Simulation summary

Formula	Symmetry	Case	Theory	Result	experimental value
trigonal ZrTiS2Se2	#156	substitutional Br on the S site (BrS) (next to 3 Ti), 1 in every 8 substituted	r²SCAN+D3(BJ)	a-axis lattice constant 3.623 Å; c-axis lattice parameter 11.99 Å; ⟨d⟩ from the doped site to its 3 NNs 2.709 Å; lattice volume change on a per-atom basis 1.619 %	-
orthorhombic Ta3NbC4	#65	substitutional Sn on the Ta site (SnTa) (site 2 of 2), 1 in every 12 substituted	r²SCAN	a-axis lattice constant 6.348 Å; lattice parameter b 8.970 Å; c-axis lattice parameter 3.167 Å; ⟨d⟩ from the doped site to its 6 NNs 2.254 Å; lattice volume change on a per-atom basis 1.141 %	-
theta-Al2O3	-	-	PBE	a-axis lattice constant 11.93 Å; lattice parameter b 2.941 Å; c-axis lattice parameter 5.671 Å; mass density 3.509 g/cm³; ⟨dNN⟩ 1.803 Å; angle between the a and c axes of the conventional cell 104.0 °	a = 11.795, b = 2.91, c = 5.621 Å (powder, diffraction structure refinement, on the paper's own axes), density = 3600 kg/m³ (θ, approximate value)
CuS	Cmcm	-	LDA	a-axis lattice constant 3.648 Å; lattice parameter b 6.501 Å; c-axis lattice parameter 15.84 Å	a = 3.763, b = 6.568, c = 16.225 Å (8 K, diffraction, on the paper's own axes)
CuAu-ordered InGaSb2	P-4m2	Al substituting for Ga, 1 in 8	PBEsol	a-axis lattice constant 4.462 Å; c-axis lattice parameter 6.349 Å; ⟨d⟩ from the doped site to its 4 NNs 2.690 Å; lattice volume change on a per-atom basis 0.173 %	-
monoclinic MgCo3O4	#10	substitutional Fe on the Co site (FeCo) (site 1 of 2), 1 in every 12 substituted	PBEsol	a-axis lattice constant 3.033 Å; lattice parameter b 2.863 Å; c-axis lattice parameter 8.307 Å; ⟨d⟩ from the doped site to its 6 NNs 2.087 Å; lattice volume change on a per-atom basis 0.467 %	-
cubic Cs2TaCl6	#225	substitutional Bi on the Ta site (BiTa), 1 in every 4 substituted	r²SCAN	a-axis lattice constant 10.46 Å; ⟨d⟩ from the doped site to its 6 NNs 2.715 Å; lattice volume change on a per-atom basis 2.871 %	-
tetragonal Re2Al	#139	-	PBEsol	a-axis lattice constant 2.970 Å; c-axis lattice parameter 9.589 Å	a = 2.98, c = 9.58 Å (powder)
Heusler Co2MnSi	#225	-	LDA	a-axis lattice constant 5.513 Å; mass density 7.964 g/cm³; ⟨dNN⟩ 2.387 Å; minimum interatomic distance 2.387 Å	a = 5.654 Å (L21, 298 K)
triclinic HfSnGe2Si2N8	#1	-	r²SCAN	a-axis lattice constant 5.827 Å; lattice parameter b 5.856 Å; c-axis lattice parameter 6.052 Å	-
sinoite (Si2N2O)	-	-	r²SCAN	a-axis lattice constant 8.888 Å; lattice parameter b 5.502 Å; c-axis lattice parameter 4.856 Å; mass density 2.803 g/cm³; ⟨dNN⟩ 1.663 Å; minimum interatomic distance 1.625 Å	a = 8.843, b = 5.473, c = 4.835 Å (on the paper's own axes), density = 2.84 g/cm³ (sinoite, calculated density)
rhombohedral MgZnGe2O6	#146	substitutional Si on the Ge site (SiGe) (site 2 of 2), 1 in every 8 substituted	PBEsol	a-axis lattice constant 4.951 Å; c-axis lattice parameter 13.82 Å; ⟨d⟩ from the doped site to its 6 NNs 1.821 Å; lattice volume change on a per-atom basis -1.157 %	-
WS2	-	two-dimensional (2D) nanosheet	PBE	a-axis lattice constant 3.187 Å; thickness excluding van der Waals radii 3.143 Å	-
trigonal SrMn2P2	#164	-	PBEsol	a-axis lattice constant 3.770 Å; c-axis lattice parameter 7.045 Å	-
Au3Cu	P4/mmm	-	PBEsol	a-axis lattice constant 2.869 Å; c-axis lattice parameter 7.569 Å	-
C40 TaSi2	P6222	Ga substituting for Si, 5.56% Ga	PBEsol	a-axis lattice constant 4.771 Å; c-axis lattice parameter 6.578 Å; ⟨d⟩ from the doped site to its 14 NNs 2.851 Å; lattice volume change on a per-atom basis 0.628 %	-
rhombohedral Sc2AlGaO6	#146	substitutional La on the Sc site (LaSc) (site 2 of 2), 1 in every 8 substituted	PBEsol	a-axis lattice constant 5.175 Å; c-axis lattice parameter 13.40 Å; ⟨d⟩ from the doped site to its 6 NNs 2.405 Å; lattice volume change on a per-atom basis 1.545 %	-
3R-NbSe2	-	-	PBE+D3(BJ)	a-axis lattice constant 3.416 Å; c-axis lattice parameter 18.57 Å; mass density 6.658 g/cm³; ⟨dNN⟩ 2.590 Å; average interlayer spacing 6.191 Å	a = 3.45 Å (3R); NbSe2 (P63/mmc): density = 6.3 g/cm³
InN	-	-1.5% biaxial strain in the (0001) plane	PBEsol	a-axis lattice constant 3.478 Å; c-axis lattice parameter 5.794 Å	unstrained InN (P63mc): a = 3.544 Å
CuAlNCl	P3m1	-	PBE	a-axis lattice constant 3.240 Å; c-axis lattice parameter 6.255 Å	-
trigonal Pb3S2Se	#164	substitutional Sb on the Pb site (SbPb) (next to 6 S), 1 in every 12 substituted	PBEsol	a-axis lattice constant 4.240 Å; c-axis lattice parameter 10.18 Å; ⟨d⟩ from the doped site to its 6 NNs 2.826 Å; lattice volume change on a per-atom basis -0.727 %	-
triclinic InGa3P3As	#1	-	r²SCAN	a-axis lattice constant 3.966 Å; lattice parameter b 6.883 Å; c-axis lattice parameter 6.886 Å	-
tetragonal Cd2SSe	#115	-	PBE	a-axis lattice constant 4.277 Å; c-axis lattice parameter 6.050 Å	-
monoclinic Co2Ni2SiGe	#6	-	PBE	a-axis lattice constant 5.070 Å; lattice parameter b 3.746 Å; c-axis lattice parameter 7.160 Å	-
Sc2Se2Te	-	two-dimensional (2D) nanosheet	PBEsol	a-axis lattice constant 3.938 Å; thickness excluding van der Waals radii 6.452 Å	-
orthorhombic Si2CGe	#31	substitutional Al on the Si site (AlSi) (3-fold site), with 12.5% aluminum	PBEsol	a-axis lattice constant 3.324 Å; lattice parameter b 7.184 Å; c-axis lattice parameter 5.007 Å; ⟨d⟩ from the doped site to its 3 NNs 2.040 Å; lattice volume change on a per-atom basis 1.122 %	-
triclinic K4PbO4	#2	-	PBEsol	a-axis lattice constant 6.551 Å; lattice parameter b 6.571 Å; c-axis lattice parameter 9.897 Å; mass density 3.807 g/cm³; ⟨dNN⟩ 2.343 Å; average bond length from Pb to its 4 closest atoms 2.092 Å	a = 6.586, b = 6.584, c = 9.866 Å (diffraction, on the paper's own axes)
monoclinic GaAlO3	-	-	PBE	a-axis lattice constant 12.17 Å; lattice parameter b 2.994 Å; c-axis lattice parameter 5.788 Å; mass density 4.701 g/cm³; ⟨dNN⟩ 1.867 Å; angle between the a and c axes of the conventional cell 104.2 °	-
WC-type VN	-	substitutional C on the N site (C_N), with 12.5% carbon	PBE	a-axis lattice constant 2.751 Å; c-axis lattice parameter 2.646 Å; ⟨d⟩ from the doped site to its 6 NNs 2.067 Å; lattice volume change on a per-atom basis 0.855 %	-
orthorhombic CsSrBr3	#62	-	PBEsol	a-axis lattice constant 8.413 Å; lattice parameter b 11.65 Å; c-axis lattice parameter 8.076 Å; mass density 3.862 g/cm³; ⟨dNN⟩ 3.119 Å; minimum interatomic distance 2.992 Å	-
rhombohedral CaLa2RuO6	#148	-	r²SCAN	a-axis lattice constant 5.943 Å; c-axis lattice parameter 13.47 Å	-
trigonal HfTaZrN3	#156	substitutional O on the N site (ON) (next to 3 Hf and 3 Zr), with 16.7% oxygen	PBEsol	a-axis lattice constant 3.156 Å; c-axis lattice parameter 7.776 Å; ⟨d⟩ from the doped site to its 6 NNs 2.302 Å; lattice volume change on a per-atom basis 0.081 %	-